| Crystal | Symmetry | Case | experimental value | Theory | Theoretical band gap [eV] |
|---|---|---|---|---|---|
| MgCdPb2O4 | P4mm | - | - | DFT-r2SCAN | 1.4 |
| aluminum niobate | Pnc2, orthorhombic | - | - | DFT-PBEsol | 3.1 |
| CsPbBr2Cl | P4/mmm | +1% biaxial strain in the (110) plane | unstrained CsPbBr2Cl (alloy, Pnma): band gap = 2.59 eV | DFT-HSE06 | 1.9 |
| BaAl₂SnO₆ | R32, rhombohedral | - | - | LAK | 1.0 |
| Yb₂RbTlS₂Se₂ | R3m, rhombohedral | -2.4% equibiaxial strain in (0001) | - | DFT-PBEsol | 0.0 |
| Na₂MnCl₄ | Pbam, orthorhombic | +3% uniaxial deformation along [001] | - | DFT-HSE06 | 5.0 |
| HfSi3O8 | C2 | on the lattice of GeSi3O8 | - | HSE06@PBE | 7.1 |
| Al3GaO6 | Cm | - | Al3GaO6 (alloy, R-3c): band gap = 7.88 eV (film, XPS energy-loss onset) | PBE+D3(BJ) | 3.9 |